{"compound": "SnGeSeTe", "space_group": "R3m, No. 160", "system": "+1% (10-10) biaxial strain", "method": "HSE06", "lattice constant c [angstrom]": 21.98, "D_calc [g cm⁻³]": 5.888, "mean nearest-neighbor separation [angstrom]": 2.818, "distance from tellurium to the closest atom in its first coordination shell [angstrom]": 2.823, "longest Te bond length in the first coordination shell [angstrom]": 2.844, "lattice strain Δd/d0 of the (10-10) planes [%]": -0.681}
{"compound": "Ba3SiO", "space_group": "Imma", "method": "SG4", "remark": "without LO-TO splitting", "highest phonon wavenumber at q = 0 (without LO–TO splitting) [cm-1]": 310}
{"compound": "Ta2Ru4NiPt intermetallic", "space_group": "P4/mmm, No. 123", "method": "SevenNet-0 (machine-learned potential)", "remark": "without LO-TO splitting", "highest phonon wavenumber at q = 0 (without LO–TO splitting) [cm-1]": 204}
{"compound": "BaFeS2O8", "space_group": "P-3m1, No. 164", "method": "MS-PBEl", "net spin moment [Bohr magnetons per atom]": 0.33}
{"compound": "Ga3PAs2", "space_group": "C2/m, No. 12", "system": "C2/m ordering, 50% unlike pairs", "method": "PBEsol", "D_calc [g cm⁻³]": 6.030, "mean nearest-neighbor separation [angstrom]": 2.564, "unit-cell edge length a [angstrom]": 6.374, "unit-cell parameter b [angstrom]": 11.03, "lattice constant c [angstrom]": 6.465, "angle β between the conventional lattice vectors a and c [degrees]": 109.0}
{"compound": "Co5Ag3 intermetallic", "space_group": "Pmm2, No. 25", "method": "PBEsol", "average DOS within approximately ±0.2 eV of the Fermi level [states/eV per atom]": 1.077, "spin polarization P close to the Fermi level [%]": -70.37, "maximum local spin moment [μ_B]": 1.729}
{"compound": "IrCoGe2Si2", "space_group": "R-3m, No. 166", "method": "PBEsol", "enthalpy of formation [eV atom⁻¹]": -0.34}
{"compound": "scandium gallium carbide (ScGa3C3)", "space_group": "P6_3/mmc, No. 194", "method": "PBEsol", "enthalpy of formation [eV atom⁻¹]": 0.05}
{"compound": "Ga2PAs", "space_group": "Cm, No. 8", "method": "r2SCAN", "static εr": 12.4}
{"compound": "strontium manganese tantalum oxide (Sr2MnTaO6)", "space_group": "Fm-3m, No. 225", "method": "r2SCAN", "net spin moment [Bohr magnetons per atom]": 0.40}
{"compound": "Hf4C2AsS", "space_group": "P-6m2, No. 187", "method": "PET-OMat-S (machine-learned potential)", "remark": "without LO-TO splitting", "highest phonon wavenumber at q = 0 (without LO–TO splitting) [cm-1]": 558}
{"compound": "C8H4Cl2N2", "space_group": "C2/c, No. 15", "system": "pressure: 2 GPa", "method": "r²SCAN+D3(BJ)", "mean atomic volume [Å³ per atom]": 10.6, "measured": "C8H4Cl2N2 (C2/c) at ambient pressure: volume = 12.25 Å³/atom (120 K, diffraction)"}
{"compound": "BaSr2Lu2O6", "space_group": "I4/mmm", "method": "r2SCAN", "mean atomic volume [Å³ per atom]": 17.1}
{"compound": "PtNi5 intermetallic", "space_group": "P-62m, No. 189", "method": "EAM (force field)", "modulus of rigidity (Hill average) [GPa]": 71.34, "VRH-averaged elastic modulus E [GPa]": 190.5, "single-crystal elastic constant C11 [GPa]": 313.0, "single-crystal elastic constant C12 [GPa]": 170.9, "single-crystal elastic constant C13 [GPa]": 118.4, "single-crystal elastic constant C33 [GPa]": 297.1}
{"compound": "molybdenum chloride (MoCl3)", "space_group": "Pm-3m, No. 221", "system": "pressure: 0.5 GPa", "method": "SCAN", "average DOS within approximately ±0.2 eV of the Fermi level [states/eV per atom]": 1.129, "⟨vF⟩ [10⁵ m/s]": 3.660}
{"compound": "Sn4SeS3Te4", "space_group": "Cm, No. 8", "method": "HSE06+D3(BJ)", "theoretical bandgap energy [eV]": 0.00}
{"compound": "manganese gallium bismuth oxide (MnGa2BiO8)", "space_group": "Cmmm, No. 65", "method": "LDA", "average DOS within approximately ±0.4 eV of the Fermi level [states/eV per atom]": 0.297, "spin polarization P close to the Fermi level [%]": 52.63, "maximum local spin moment [μ_B]": 1.866}
{"compound": "1T-Li2NiO2", "system": "up-up-down spin configuration", "method": "SOGGA", "net spin moment [Bohr magnetons per atom]": 0.13}
{"compound": "KCO2H", "space_group": "Cmcm", "method": "AM05", "directionally averaged hole effective mass (harmonic mean) [m_e]": 2.711}
{"compound": "strontium chromium selenide (SrCr4Se8)", "space_group": "R-3m, No. 166", "system": "magnetic ordering: ferromagnetic", "method": "r2SCAN", "enthalpy of formation [eV atom⁻¹]": -0.98}
{"compound": "Mo2Nb2CN", "space_group": "P3m1, No. 156", "method": "r2SCAN", "mean atomic volume [Å³ per atom]": 13.2}
{"compound": "Cs5AuO2Te", "space_group": "P4/mmm, No. 123", "system": "+1.5% [001] uniaxial strain", "method": "SCAN+rVV10", "remark": "doubtful", "directionally averaged hole effective mass (harmonic mean) [m_e]": 1.949}
{"compound": "barium hafnium sulfide (BaHfS4)", "space_group": "C2/c, No. 15", "method": "r2SCAN", "enthalpy of formation [eV atom⁻¹]": -1.65}
{"compound": "Hf3TiO8", "space_group": "R-3m", "method": "TASK", "theoretical minimum vertical band gap [eV]": 2.765}
{"compound": "Ca2Mo2NO5", "space_group": "P4/mmm, No. 123", "method": "PBEsol+DMFT", "largest paramagnetic-state d-shell local moment at long times [μ_B]": 0.198, "largest instantaneous d-shell magnetic moment [μ_B]": 1.661, "quasiparticle mass renormalisation": 1.236}
{"compound": "Ti3C2Si", "space_group": "P63/mmc", "method": "PBEsol", "mean atomic volume [Å³ per atom]": 11.7, "measured": "volume = 11.89 Å³/atom (diffraction)"}
{"compound": "PbPdBN", "space_group": "P4/nmm, No. 129", "method": "PET-OMat-S (machine-learned potential)", "enthalpy of formation [eV atom⁻¹]": -0.08}
{"compound": "InBi", "space_group": "P-6m2", "system": "+1% uniaxial strain along [0001]", "method": "r²SCAN+D3(BJ)", "⟨vF⟩ [10⁵ m/s]": 10.15}
{"compound": "Y2C3N6", "space_group": "C2/m", "system": "+2% uniaxial strain along [010]", "method": "PBEsol", "strain energy [meV atom⁻¹]": 1.491, "σ (uniaxial, tension positive) [GPa]": 2.046}
{"compound": "AgZnAsO4", "space_group": "I-4", "method": "PBEsol", "remark": "doubtful", "directionally averaged hole effective mass (harmonic mean) [m_e]": 2.152}
{"compound": "LaZn3Al intermetallic", "space_group": "I4mm, No. 107", "system": "+0.8% [110] uniaxial strain", "method": "PBEsol", "mean atomic volume [Å³ per atom]": 19.2}
{"compound": "Sn2SeTe", "space_group": "Pmn21", "method": "r²SCAN+rVV10", "theoretical minimum vertical band gap [eV]": 0.940}